Simulation summary

With LDA, we obtain for GeZr4S3Se7 in P3m1 (on the lattice of HfZr4S3Se7) (remark: doubtful: the gap is so narrow that the bands may be crossed or inverted) a theoretical band gap of 0.02 eV.
With HSE06, we obtain for InGa3P4 in P3m1 (-3.6% biaxial strain in the (10-10) plane, other dimensions held) a theoretical band gap of 1.50 eV.
Calculations on Sr5AsP7 in Cm with r2SCAN yield a theoretical band gap of 1.33 eV.
Calculations on PdCuGa2 in No. 123 with HSE06 yield a theoretical band gap of 0.00 eV.
With PBEsol, we obtain for Co4Al4SiGe in No. 12 a theoretical band gap of 0.00 eV.
With r2SCAN+D3(BJ), we obtain for pilsenite (Bi4Te3) (P = 1.5 GPa) a theoretical band gap of 0.00 eV.
Calculations on CdTe in No. 36 with r2SCAN yield a theoretical band gap of 1.20 eV. Experimentally, CdTe (phase not stated) has a band gap of 1.44 eV (298 K, one of two phases listed, phase not identified).
Calculations on LiHfNO in No. 59 (with the lattice vectors of LiTiNO) with r2SCAN yield a theoretical band gap of 1.59 eV.
With r2SCAN+D4, we obtain for Bi2Se2IBr in Pm (+2.4% uniaxial strain along [001], other dimensions held) a theoretical band gap of 1.54 eV.
Calculations on MnFeAl2 in No. 123 ((100) biaxial strain, ε = +2%) with MN12-SX yield a theoretical band gap of 0.00 eV.
Calculations on Zn6Se2TeS3 in No. 1 with DSH yield a theoretical band gap of 3.03 eV.
Calculations on CsRbY2O4 in No. 187 (with the lattice vectors of CsRbLa2O4) with HSE06 yield a theoretical band gap of 4.33 eV.
With HSE06, we obtain for Sr2MnSeO6 in I4/m (remark: not the ground state) a theoretical band gap of 0.00 eV.
With PBEsol, we obtain for MgRu2Ge2 in No. 139 a theoretical band gap of 0.00 eV.
With r2SCANh, we obtain for CuSc3As2Te2 in No. 115 a theoretical band gap of 1.21 eV.
Calculations on Cu2CdSiS2Se2 in No. 42 (P = 0.5 GPa) with GW (G0W0@r2SCAN) yield a theoretical band gap of 1.45 eV.
With r2SCAN+rVV10, we obtain for MgY2Se4 in R-3m a theoretical band gap of 1.81 eV.
With HSE12s, we obtain for SnW4S3Se7 in P3m1 (on the lattice of SnPt4S3Se7) a theoretical band gap of 0.00 eV.
Calculations on L12 Ag3In (under uniaxial strain of -0.5% in the [111] direction) with BEEF-vdW yield a theoretical band gap of 0.00 eV.
Calculations on K2H2S in No. 15 with DD-RSH-CAM yield a theoretical band gap of 6.27 eV.
With HSE06, we obtain for Al6P2As3Sb in No. 25 a theoretical band gap of 1.28 eV.
With r2SCAN, we obtain for CaCu2Sn2 in C2/m (-1.5% uniaxial strain along [001], other dimensions held) a theoretical band gap of 0.00 eV.
With WC, we obtain for In2Ga2PSb3 in No. 156 (under uniaxial strain of +0.8% in the [0001] direction) a theoretical band gap of 0.00 eV.
With HSE06, we obtain for LaLiZn2Al in Imm2 a theoretical band gap of 0.00 eV.
With SOGGA, we obtain for Ru2Cu in I4/mmm (on the lattice of Ru2Pt) a theoretical band gap of 0.00 eV.
Calculations on kesterite Cu2MgSnS4 with TASK yield a theoretical band gap of 1.07 eV. Experimentally, Cu2MgSnS4 (I-4) has a band gap of 1.55 eV (film, optical absorption).
With r2SCAN, we obtain for CaBi2S2O2 in No. 8 a theoretical band gap of 1.24 eV.
With GW (G0W0@PBE), we obtain for Al3BN2P2 in No. 115 ((001) biaxial strain, ε = +2.4%) a theoretical band gap of 1.61 eV.
With LDA, we obtain for Bi4S3OCl4 in P3m1 a theoretical band gap of 1.50 eV.
With HSE06, we obtain for NaLi5O6 in No. 8 a theoretical band gap of 4.91 eV.
With DD-r2SCANH, we obtain for C2H3AgClN in No. 11 a theoretical band gap of 5.89 eV.
Calculations on TiNi6P4 in No. 187 with rVV10 yield a theoretical band gap of 0.00 eV.